{"compound": "InGa2N3", "space_group": "Imm2", "system": "(010) surface, 5.0 Å film", "method": "rev-vdW-DF2", "remark": "doubtful: it includes the strain energy of another functional's geometry", "surface energy σ [J/m^2]": 1.87}
{"compound": "Li", "space_group": "Im-3m", "method": "DFT-PBEsol", "cell parameter a [Å]": 3.428, "density ρ [g/cm3]": 0.572, "mean nearest-neighbour (NN) spacing [Å]": 2.969, "average bond length from Li to its 8 closest atoms [Å]": 2.969, "experiment": "a = 3.51 Å (298 K), density 0.534 g/cm³ (specific gravity)"}